Simulation summary

layered hexagonal AlN (space group P63/mmc) by MACE-MPA-0 (machine-learned potential) => mean atomic volume 9.9 A^3/atom; vs measured: AlN (P63mc): volume 10.43 Å³/atom (diffraction)
θ-tantalum mononitride(11-20) surface (space group P-6m2), 13.2 Å film by WC => work function 4.49 eV; vs measured: TaN (phase not stated): work function 4.3 eV (film, approximate, gate metal)
HfSeTe (space group P3m1) by PW91 (remark: doubtful: it includes the strain energy of another functional's geometry) => ΔE<sub>f</sub> -1.08 eV per atom
Al4TeSeO2, sheet by DFT (r2SCAN) (remark: doubtful) => E<sub>vac</sub> − E<sub>VBM</sub> 4.12 eV
Cu<sub>3</sub>PtNi<sub>2</sub>Ir<sub>3</sub> (space group P31m) by DFT (PBEsol) => computed VBM–CBM gap 0.00 eV
HZO(100) surface (space group Pmmn), 3.6 Å film by DFT (PBE) => computed VBM–CBM gap 3.67 eV
MoW<sub>2</sub>S<sub>4</sub>Se<sub>2</sub> (space group Cm), 2D sheet, 2 layers by PBE+D3(BJ) (remark: doubtful) => E<sub>vac</sub> − E<sub>VBM</sub> 5.11 eV
Cu<sub>2</sub>Ni<sub>2</sub>Co(110) surface (space group I4/mmm), 7.0 Å film by MACE-MPA-0 (machine-learned potential) => E<sub>surf</sub> 2.08 J m-2